Calculated properties

Zr2TiCo2Si3 (space group No. 36), under biaxial strain of +1% in the (001) plane by BEEF-vdW => electronic DOS in a window of about ±0.4 eV centered on the Fermi energy 0.807 states/eV per atom
vanadium(II) oxide (space group No. 166), initial symmetry C2/m by DFT (LDA) => electronic DOS in a window of about ±0.4 eV centered on the Fermi energy 0.697 states/eV per atom
MnFe8Co3Pd4 (space group P4mm) by hybrid DFT (HSE06) => electronic DOS in a window of about ±0.4 eV centered on the Fermi energy 0.348 states/eV per atom, DOS spin polarization near EF -40.48 %, largest atomic spin magnetic moment 3.909 Bohr magnetons
Ta2TiSi3C6 (space group No. 156), under biaxial strain of +3% in the (11-20) plane by DFT-PBEsol (remark: doubtful: the average over energy may be far from the value at the Fermi level itself, and can even change the other way) => electronic DOS in a window of about ±0.4 eV centered on the Fermi energy 0.318 states/eV per atom
MnGa4 (space group Im-3m) by DFT (LDA) => electronic DOS in a window of about ±0.4 eV centered on the Fermi energy 0.515 states/eV per atom, largest atomic spin magnetic moment 0.842 Bohr magnetons; vs experiment: ordered moment = 0.8 μB (for Mn, at 1.5 K, by neutron powder diffraction, on a polycrystal)
UAu2Si2 (space group No. 139) by PBEsol+SOC => electronic DOS in a window of about ±0.4 eV centered on the Fermi energy 1.292 states/eV per atom, largest atomic spin magnetic moment 1.970 Bohr magnetons, largest magnitude of the atomic orbital moment μL 2.639 Bohr magnetons; vs experiment: ordered moment = 0.9 μB (for U, give or take 0.1, in an up-up-down pattern of equal moments, at 2 K, by neutron diffraction and magnetisation, on a single crystal)
Ti2Nb4Mo8AlAg (space group No. 12), ε_[100] = +1.6%, uniaxial by DFT-PBEsol => electronic DOS in a window of about ±0.4 eV centered on the Fermi energy 0.979 states/eV per atom, total energy per atom referenced to zero strain 2.715 meV atom⁻¹, uniaxial stress (+ tensile, − compressive) 3.474 GPa
HfFe4Al8 (space group I4/mmm), at 7.5 GPa by hybrid DFT (HSE06) => electronic DOS in a window of about ±0.4 eV centered on the Fermi energy 0.295 states/eV per atom, DOS spin polarization near EF -8.89 %, largest atomic spin magnetic moment 2.257 Bohr magnetons
Al2TiN3 (space group No. 65) by WC => electronic DOS in a window of about ±0.4 eV centered on the Fermi energy 0.194 states/eV per atom
BaFePtP2 (space group No. 22) by DFT (r2SCAN) => electronic DOS in a window of about ±0.4 eV centered on the Fermi energy 0.557 states/eV per atom, largest atomic spin magnetic moment 2.407 Bohr magnetons
Cr3AlN2 (space group No. 194), same cell size and shape as Ti3AlN2 by DFT (r2SCAN) => electronic DOS in a window of about ±0.4 eV centered on the Fermi energy 0.426 states/eV per atom, DOS spin polarization near EF 22.98 %, Voigt–Reuss–Hill shear modulus 103.9 GPa, Young's modulus E in the Hill approximation 219.4 GPa, elastic stiffness coefficient c11 250.8 GPa, elastic stiffness coefficient c12 24.70 GPa
Ba4TiRuO8 (space group Cmmm), on the lattice of Sr4TiRuO8 by DFT-PBEsol => electronic DOS in a window of about ±0.4 eV centered on the Fermi energy 0.268 states/eV per atom, DOS spin polarization near EF -82.86 %, largest atomic spin magnetic moment 1.279 Bohr magnetons
Fe5PtPdNi (space group No. 38) by DFT-PBEsol => electronic DOS in a window of about ±0.4 eV centered on the Fermi energy 1.012 states/eV per atom, DOS spin polarization near EF -35.96 %, largest atomic spin magnetic moment 2.668 Bohr magnetons
SnZr3Se6Te2 (space group No. 156), external pressure of 4.5 GPa by LAK => electronic DOS in a window of about ±0.4 eV centered on the Fermi energy 0.191 states/eV per atom
FeGa4 (space group No. 123) by hybrid DFT (HSE06) => electronic DOS in a window of about ±0.4 eV centered on the Fermi energy 0.340 states/eV per atom, DOS spin polarization near EF 0.88 %, largest atomic spin magnetic moment 2.890 Bohr magnetons
CaFeCoSiGe (space group P4mm) by vdW-DF2 => electronic DOS in a window of about ±0.4 eV centered on the Fermi energy 0.763 states/eV per atom, DOS spin polarization near EF -27.04 %, largest atomic spin magnetic moment 0.923 Bohr magnetons
HfTi2PdNi3P4 (space group No. 6), same cell size and shape as HfTi2PdNi3As4 by HSE03 => electronic DOS in a window of about ±0.4 eV centered on the Fermi energy 0.237 states/eV per atom
WCrO6 (space group No. 129) by DFT (LDA) => electronic DOS in a window of about ±0.4 eV centered on the Fermi energy 0.128 states/eV per atom
MnPtTe (space group R3m), -0.5% uniaxial strain along [1-100] by SOGGA => electronic DOS in a window of about ±0.4 eV centered on the Fermi energy 0.308 states/eV per atom, largest atomic spin magnetic moment 4.092 Bohr magnetons
Nb4Ni3Rh5 (space group Pm) by DFT (r2SCAN) => electronic DOS in a window of about ±0.4 eV centered on the Fermi energy 1.069 states/eV per atom
HfTa2Mn3 (space group P4/mmm) by DFT-PBEsol => electronic DOS in a window of about ±0.4 eV centered on the Fermi energy 0.701 states/eV per atom
TaWSSe3 (space group No. 164), external pressure of 4 GPa by rev-vdW-DF2 => electronic DOS in a window of about ±0.4 eV centered on the Fermi energy 0.340 states/eV per atom
WPt3Se8 (space group No. 12) by DFT (LDA) => electronic DOS in a window of about ±0.4 eV centered on the Fermi energy 0.392 states/eV per atom
MnFeCo16 (space group C2/m) by DFT-PBEsol => electronic DOS in a window of about ±0.4 eV centered on the Fermi energy 1.196 states/eV per atom, DOS spin polarization near EF -40.36 %, largest atomic spin magnetic moment 2.731 Bohr magnetons